Simulation summary

Crystal  Space group  Case  Method  Result  experiment
B2 RuV  Pm-3m  -  PBE  volume per atom 13.6 Å^3/atom  volume = 13.37 Å³/atom (diffraction)
Hf2CoAgF11  C2/m  -  PBE+U  volume per atom 15.1 Å^3/atom  -
InAl2N3  I4/mmm  -  PBE  volume per atom 10.2 Å^3/atom  -
BiNaCs2I6  P4/mmm  P4/mmm order with 33% unlike pairs  PBE  calculated band gap E_g 0.21 eV  -
PdTe2  P-3m1  -2% uniaxial strain along [1-100]  MACE-MPA-0 (machine-learned potential)  wavenumber of the lowest-lying optical phonon at the Brillouin zone centre (negative if imaginary) 64.00 1/cm  -
TaC  P-62m  -  PBE  formation energy -0.15 eV per atom  TaC (Fm-3m): formation enthalpy = -146.4 kJ/mol (single crystal, 298 K)
GaIn2P3  Imm2  -  PBEsol  calculated density 4.617 g/cm^3; ⟨d_NN⟩ 2.421 Å; a-axis length 4.049 Å; lattice parameter b 12.15 Å; c-axis lattice parameter 5.735 Å; mean distance between the phosphorus site and the 4 closest atoms 2.483 Å  -
InGaYN3  P3m1  -  r2SCAN+rVV10  elastic tensor component C33 370.2 GPa; elastic tensor component C44 84.46 GPa; Hill-averaged Poisson ratio 0.330; aggregate compressional wave velocity V_P 6.325 km/s; polycrystalline transverse sound velocity 3.187 km/s; Debye temperature from elastic constants 463.3 K  -
MgZnO2  P3m1  +2% biaxial strain in the (0001) plane  PBEsol  calculated band gap E_g 1.68 eV  MgZnO2 (alloy, P63mc): band gap = 4.5 eV (film)
CuCo  Fd-3m  -  LDA  electronic density of states near the Fermi level (within about 0.4 eV) 0.906 states/eV per atom; spin polarization near the Fermi level -64.98 %; largest atomic spin magnetic moment 1.612 μB  -
CoRhLu2C2  Pmmm  -  PBEsol  electronic density of states near the Fermi level (within about 0.2 eV) 0.528 states/eV per atom  -
Hf3Si3N8  Pm  -  PBEsol  calculated density 6.690 g/cm^3; ⟨d_NN⟩ 1.834 Å; a-axis length 7.852 Å; lattice parameter b 3.168 Å; c-axis lattice parameter 7.962 Å; conventional unit-cell parameter β 113.5 degrees  -